Task: estimate the r²SCAN+rVV10 result for BaPd(IO3)4 [P1].
Answer: average volume per atom 16.0 Å3/atom
Measurements on BaPd(IO3)4 (P1) find a volume of 16.60 Å³/atom (293 K, diffraction).

Q: What does BEEF-vdW give for orpiment (As2S3)?
A: The average volume per atom is 28.9 Å3/atom.
In the lab, it shows a volume of 23.38 Å³/atom (diffraction).

Task: estimate the r2SCAN meta-GGA result for calcite-type CdCO3.
Answer: average volume per atom 11.5 Å3/atom
When it is measured, the volume is 11.39 Å³/atom (diffraction).

Q: What does RPBE give for K4Ge(P2S6)2 [C2/c] (remark: it relaxed far from the starting structure)?
A: The average volume per atom is 34.5 Å3/atom.
Measurements on it find a volume of 25.91 Å³/atom (293 K, diffraction).